* SnO2 (P42/nmc): PW91 (remark: without LO-TO splitting) top zone-centre optical mode 687 1/cm; vs measured: SnO2 (rutile, P42/mnm): highest zone-centre phonon = 779.5 cm⁻¹ (powder, 80 K, Raman spectroscopy)
* RbCuTiN2 (P-4m2): PET-OMat-S (machine-learned potential) (remark: without LO-TO splitting) top zone-centre optical mode 517 1/cm
* iron bromide (FeBr2) (P42/mnm, tetragonal): rev-vdW-DF2 (remark: not the ground state; without LO-TO splitting) top zone-centre optical mode 193 1/cm
* manganese mercury silicide (Mn2HgSi) (P4/mmm, tetragonal): DFT-PBE (remark: without LO-TO splitting) top zone-centre optical mode 340 1/cm
* TiSiC2 (R3m, rhombohedral): DFT-PBEsol (remark: without LO-TO splitting) top zone-centre optical mode 753 1/cm
* yttrium scandium indium nitride (YSc2InN4) (P4/mmm, tetragonal): SevenNet-0 (machine-learned potential) (remark: without LO-TO splitting) top zone-centre optical mode 477 1/cm
* hafnium zirconium tin sulfide (HfZrSnS6) (P3m1, trigonal): PET-OMAD-S+D3(BJ) (machine-learned potential) (remark: without LO-TO splitting) top zone-centre optical mode 361 1/cm
* delta′-NbN (P63/mmc), +0.8% uniaxial strain along [0001]: PET-MAD-S 1.6 (machine-learned potential) (remark: without LO-TO splitting) top zone-centre optical mode 645 1/cm
* ZrSiC2 (P63mc): PET-OMAD-S (machine-learned potential) (remark: without LO-TO splitting) top zone-centre optical mode 781 1/cm
* GaB2N3 (Imm2, orthorhombic), biaxially strained by +1.6% in the (001) plane: DFT-PBEsol (remark: without LO-TO splitting) top zone-centre optical mode 934 1/cm
* half-Heusler HfNiSn (F-43m), -4.5% uniaxial strain along [111]: DFT-PBE (remark: without LO-TO splitting) top zone-centre optical mode 251 1/cm
* gallium aluminum arsenide (Ga2AlAs3) (P3m1, trigonal), -1% [11-20] uniaxial strain: GFN1-xTB (tight binding) (remark: without LO-TO splitting) top zone-centre optical mode 330 1/cm
* Cu5Ta3 intermetallic (P-6m2, hexagonal): SevenNet-0 (machine-learned potential) (remark: without LO-TO splitting) top zone-centre optical mode 272 1/cm
* SrCd (Pm-3m): DFT-PBE (remark: without LO-TO splitting) top zone-centre optical mode 98 1/cm
* sodium lithium tantalum oxide (NaLiTa2O6) (Cmmm, orthorhombic): SevenNet-l3i5 (machine-learned potential) (remark: without LO-TO splitting) top zone-centre optical mode 871 1/cm
* zinc-blende SiGe (F-43m, cubic): PET-MAD-S 1.6 (machine-learned potential) (remark: without LO-TO splitting) top zone-centre optical mode 411 1/cm; vs measured: Si0.5Ge0.5 (diamond-type random alloy, Fd-3m): highest zone-centre phonon = 490 cm⁻¹ (film, 300 K, Raman scattering)
* strontium zirconium ruthenium oxide (Sr3ZrRuO7) (I4mm, tetragonal): SevenNet-0 (machine-learned potential) (remark: without LO-TO splitting) top zone-centre optical mode 635 1/cm
* GeSc2Se2Te2 (R3m, rhombohedral): rVV10 (remark: without LO-TO splitting) top zone-centre optical mode 249 1/cm
* B2 RuAl (Pm-3m), -2.4% uniaxial strain along [110]: DFT-PBEsol (remark: without LO-TO splitting) top zone-centre optical mode 345 1/cm
* CoAg intermetallic (Cmmm, orthorhombic): MACE-MPA-0 (machine-learned potential) (remark: without LO-TO splitting) top zone-centre optical mode 189 1/cm
* strontium lead niobium oxide (SrPbNb2O6) (P4/mmm, tetragonal): MACE-MPA-0 (machine-learned potential) (remark: without LO-TO splitting) top zone-centre optical mode 535 1/cm
* TaSbBr, nanosheet: MACE-MPA-0 (machine-learned potential) (remark: without LO-TO splitting) top zone-centre optical mode 146 1/cm
* rubidium tin sulfide (Rb4SnS4) (P-43m, cubic): PET-MAD-S 1.6 (machine-learned potential) (remark: without LO-TO splitting) top zone-centre optical mode 325 1/cm
* W2Co3Ag (R-3m): MACE-MPA-0 (machine-learned potential) (remark: without LO-TO splitting) top zone-centre optical mode 378 1/cm
* anti-CdI2-type Ti2O: DFT-PBE (remark: without LO-TO splitting) top zone-centre optical mode 479 1/cm
* Sc3AlN4 (P-43m), -0.75% uniaxial strain along [110]: SevenNet-0+D3(BJ) (machine-learned potential) (remark: without LO-TO splitting) top zone-centre optical mode 690 1/cm
* WNbS2Se2 (P3m1, trigonal): GFN1-xTB (tight binding) (remark: without LO-TO splitting) top zone-centre optical mode 408 1/cm
* tin zirconium germanide (Sn4ZrGe3) (P3m1, trigonal): GFN1-xTB (tight binding) (remark: without LO-TO splitting) top zone-centre optical mode 350 1/cm
* 4H-ZnS: DFT-PBEsol (remark: without LO-TO splitting) top zone-centre optical mode 338 1/cm; vs measured: ZnS (F-43m): highest zone-centre phonon = 278 cm⁻¹ (at 16 K, by Raman scattering)
* zirconium niobium titanium silicide (Zr3NbTi4Si8) (Pmm2, orthorhombic): MACE-MPA-0 (machine-learned potential) (remark: without LO-TO splitting) top zone-centre optical mode 363 1/cm
* PbTiO2Se (P4/mmm, tetragonal): DFT (LDA) (remark: without LO-TO splitting) top zone-centre optical mode 371 1/cm
* wurtzite InSb (P63mc), +3% biaxial strain in the (11-20) plane: PET-OMat-S (machine-learned potential) (remark: without LO-TO splitting) top zone-centre optical mode 156 1/cm; vs measured: unstrained InSb (F-43m): highest zone-centre phonon = 184.8 cm⁻¹